Calculated properties

Crystal; Symmetry; Case; observed; Theory; Remark; Result
HfMoO5; Pm; +3% biaxial strain in the (001) plane; -; DFT-PBE; doubtful: the k-points may have missed a band edge, or a crossing of bands; electron band mass 1.40 mₑ
A-Nd₂O₃; -; -; a = 3.83, c = 6 Å (trigonal A-type, ceramic, 2 K, neutron powder diffraction), density = 7.24 g/cm³ (293 K); DFT-PBEsol; -; "lattice parameter along the a axis 3.754 Å; c 5.958 Å; mass per unit volume 7.682 g/cc; mean distance to the closest neighbouring atom 2.335 Å"
AlInO₃; P6₃/mmc; -; -; MACE-MPA-0 (machine-learned potential); -; formation energy per atom -2.4 eV atom⁻¹
CaZnO₂; P3m1; biaxially strained by -3% in the (11-20) plane; -; DFT (LDA); -; static relative permittivity 9
zinc-blende InAs; F-43m; -4.5% biaxial strain in the (001) plane; -; PBEsol+D3; -; lowest optical-branch frequency at the BZ center (negative for an imaginary mode) 226.7 cm^-1
TiNbRu₄PtAl₃; Amm2; -; -; DFT-PBE; -; atomic volume 15 Å3/atom
GeZr₃O₈; C222; -; -; MACE-MPA-0+D3(BJ) (machine-learned potential); -; lowest optical-branch frequency at the BZ center (negative for an imaginary mode) 81.44 cm^-1
PbCaHf₂O₆; P4/mmm; -; -; MACE-MPA-0 (machine-learned potential); -; "VRH shear modulus G 83.45 GPa; VRH Young's modulus 215.1 GPa; C11 332.9 GPa; C12 92.91 GPa; C13 87.71 GPa; C33 325.6 GPa"
wurtzite CdTe; P6₃mc; -; CdTe (P63mc): band gap = 1.47 eV (film, UV-Vis absorption); vdW-DF-cx; -; computed band gap 0.8 eV
ScAl₃C₃; P6₃/mmc; -; volume = 11.68 Å³/atom (diffraction); BLYP; -; atomic volume 12 Å3/atom
SnGeSeTe; Pmm2; biaxially strained by +1.5% in the (001) plane; -; DFT (r2SCAN); without LO-TO splitting; highest Γ-point phonon frequency 174 cm^-1
body-centered cubic Li; -; initially I-43d; bulk modulus = 12 GPa (bcc); DFT-PBEsol; -; bulk modulus B0 14 GPa
In₂GaAlS₆; P-6m2; under 1.5 GPa; -; HSE06@PBE; -; computed band gap 1.3 eV
HgGa2S4; C2; -; HgGa2S4 (I-4): volume = 22.21 Å³/atom (diffraction); DFT (r2SCAN); -; atomic volume 23 Å3/atom
Pb2TiMnO6; Fm-3m; -; -; SevenNet-l3i5 (machine-learned potential); "not the ground state; without LO-TO splitting"; highest Γ-point phonon frequency 741 cm^-1
GeSnO₃; Amm2; -; -; DFT-PBE; without LO-TO splitting; highest Γ-point phonon frequency 658 cm^-1